First-principles data

When the (0001) facet of Ga3NO3 [#176] (4.7 Å film) is calculated with HSE06@PBE, the E_vac − E_VBM is 6.45 eV.
We ran SevenNet-0 (machine-learned potential) on the (010) surface of FeCoB2 [Amm2] (8.6 Å film) and found that its surface energy is 2.34 J/m².
When an isolated sheet of tetradymite-type Sb2SeTe2 [#166] (1 layer) is calculated with PET-OMat-S+D3(BJ) (machine-learned potential), the cleaving energy is 0.38 J/m².
When the (110) facet of HfZrN2 [#123] (4.6 Å film) is calculated with DFT-PBEsol (remark: doubtful: it includes the strain energy of another functional's geometry), the surface energy is 1.74 J/m².
When SnSi4C3Ge2 [#156] is calculated with PET-OMat-S (machine-learned potential), the Voigt–Reuss–Hill shear modulus is 56.49 GPa, the VRH Young's modulus is 144.6 GPa, the elastic stiffness c11 is 170.8 GPa, the elastic stiffness c12 is 61.22 GPa, the elastic stiffness c13 is 72.60 GPa and the elastic stiffness c33 is 246.8 GPa.
When an isolated sheet of InSbTeSe2 is calculated with DFT-HSE06 (remark: doubtful: it includes the strain energy of another functional's geometry), the alloy formation energy referenced to the corresponding InSbTe3 and InSbSe3 sheets is 25.66 meV/atom.
When InGaAsSb [#156] is calculated with revTPSS, the density of states within about 0.4 eV of the Fermi energy is 0.071 states/eV per atom.
We ran DFT-PBE on V_Hf⁰ in Ti2HfCN2 [#44] (30-atom cell) and found that its density of states within about 0.4 eV of the Fermi energy is 0.275 states/eV per atom.
When Sn2GeSeTe2 [#156] is calculated with DFT-HSE06, the calculated largest gap near EF is 0.570 eV and the calculated occupied-unoccupied gap is 0.570 eV.
When a neutral Zn vacancy in Zn2GeO4 [I-42d] (28-atom cell) is calculated with DFT-PBE, the net spin magnetization integrated over the cell is 2 μB and the largest local magnetic moment (spin contribution) is 0.155 μB.
We ran MACE-MPA-0 (machine-learned potential) on Pt_Sc⁰ in Cu3Au-type ScPt3 (32-atom cell, Pt-rich) and found that its formation enthalpy is 0.15 eV.
We ran rev-vdW-DF2 on V_Zr⁰ in ZrPtSSe3 [#156] (24-atom cell) and found that its mean outward relaxation of the nearest neighbours around the defect is -0.028 Å and its maximum host-atom displacement is 0.076 Å.
We ran DFT-PBEsol on the (10-10) facet of AuAg [#166] (6.8 Å film) (remark: doubtful: it includes the strain energy of another functional's geometry) and found that its surface energy is 1.43 J/m².
When the (0001) surface of Ni2In3 [P-3m1] (5.4 Å film) is calculated with r2SCAN+SOC, the density of states within about 0.2 eV of the Fermi energy is 0.684 states/eV per atom.
As measured, Sn (I41/amd) has a = 5.832, c = 3.181 Å (body-centred tetragonal, 298 K) and a density of 7.28 g/cm³ (body-centred tetragonal). When white tin (tin) is calculated with DFT-r2SCAN, the lattice parameter a is 5.877 Å, the c is 3.196 Å, the mass density is 7.143 g/cm³, the ⟨dNN⟩ is 3.045 Å and the minimum distance between any two atoms is 3.045 Å.
Experimentally, CaSnO3 (Pnma) has a bulk modulus of 167.2 GPa (powder, ultrasonic interferometry). When cubic perovskite CaSnO3 [Pm-3m] is calculated with rigid-ion Morse (force field), the B0 is 159 GPa.
We ran DFT-PBE on the (010) facet of In3Al2As4Sb [#8] (8.5 Å film) and found that its EA is 3.98 eV.
When the (010) facet of W2Si3Ge [#38] (6.9 Å film) is calculated with DFT-PBE, the surface energy is 2.05 J/m².
We ran DFT-PBE on HfSnGe2O8 [#82] and found that its me* is 0.29 m₀.
When the (100) surface of Ru2GeSi [P21] (4.8 Å film) is calculated with DFT-PBE, the ⟨dNN⟩ is 2.435 Å, the geometric slab thickness excluding atomic radii is 3.378 Å and the minimum distance between any two atoms is 2.376 Å.
When the (11-20) facet of NbVCO [#160] (6.1 Å film) is calculated with MACE-MPA-0 (machine-learned potential), the surface energy is 1.62 J/m².
When the (11-20) surface of ScGaN2 [P3m1] (8.4 Å film) is calculated with DFT-r2SCAN, the EA is 2.30 eV.
We ran HSEsol on the (11-20) surface of TiSiC2 [P3m1] (6.5 Å film) and found that its EA is 3.08 eV.
When N_O (site 4 of 4) in Mg3ZnO4 [#25] (1 in 16) is calculated with DFT-PBEsol, the lattice parameter a is 3.498 Å, the lattice parameter b is 4.238 Å, the c is 6.022 Å, the average bond length at the dopant site (5 nearest neighbors) is 2.040 Å and the change in cell volume per atom is 0.312 %.